* Zn2SiO4 (I-42d), -1.5% biaxial strain in the (001) plane: PET-OMat-S (machine-learned potential) atomic volume 11.7 Å^3/atom [measured: unstrained Zn2SiO4 (R-3): volume 12.46 Å³/atom (diffraction)]
* Fe4N (P-43m): MACE-MPA-0 (machine-learned potential) atomic volume 10.9 Å^3/atom [measured: volume 10.89 Å³/atom (diffraction)]
* Cr2 Fe1 Se4 (#12), +3% biaxial strain in the (010) plane: LDA lattice parameter a 12.47 Å, unit cell dimension b 3.151 Å, lattice constant c 6.086 Å, crystal density 7.329 g/cc, nearest-neighbor distance averaged over all atoms 2.360 Å, min. Se–1NN distance 2.338 Å [measured: unstrained Cr2 Fe1 Se4 (monoclinic, NiAs-related, C2/m): density 5.71 g/cm³ (X-ray)]
* CaCu5-type LaCo5 (P6/mmm), at 6 GPa: PBEsol density of states N(E) averaged over approximately EF ± 0.2 eV 1.535 states/eV per atom, spin polarization around the Fermi energy -75.93 %, maximum local spin moment 1.397 μ_B [measured: LaCo5 (P6/mmm) at ambient pressure: ordered moment 1.76 μB (for Co, 293 K, time-of-flight neutron powder diffraction)]
* Rb3LiGe4 (Pnma): PBE+D3(BJ) atomic volume 31.5 Å^3/atom
* Al1 Cd1 In1 O4 (#160), +2% uniaxial strain along [0001]: TPSS (remark: doubtful: the differences between the cells may be largely numerical noise or rounding) directionally averaged hole effective mass (harmonic mean) 2.677 m_0
* Ag1 Cl2 Cu1 (#156), +3.6% biaxial strain in the (0001) plane: AM05 directionally averaged hole effective mass (harmonic mean) 1.096 m_0, E_strain 6.154 meV atom⁻¹, ⟨σ∥⟩ (tension positive) 1.256 GPa
* Ca4 Nb1 P1 S8 (#12): PET-MAD-S 1.6 (machine-learned potential) lowest zone-centre optic mode frequency (negative when imaginary) -267.4 cm⁻¹
* AuGaGeSe4 (I-4), +2.25% shear strain between [001] and [100]: PET-OMat-S+D3(BJ) (machine-learned potential) E_strain 1.040 meV atom⁻¹, stress in shear 0.615 GPa
* Al2 C4 Ta3 Ti3 (#164), +2.4% biaxial strain in the (0001) plane: MACE-MPA-0 (machine-learned potential) atomic volume 13.3 Å^3/atom
* ordered W0.5Mo0.5Te2 (#187): optB88-vdW lowest zone-centre optic mode frequency (negative when imaginary) 20.05 cm⁻¹
* Ga3 Rb1 (#119), -2.4% biaxial strain in the (100) plane: PBE E_strain 5.784 meV atom⁻¹, ⟨σ∥⟩ (tension positive) -1.486 GPa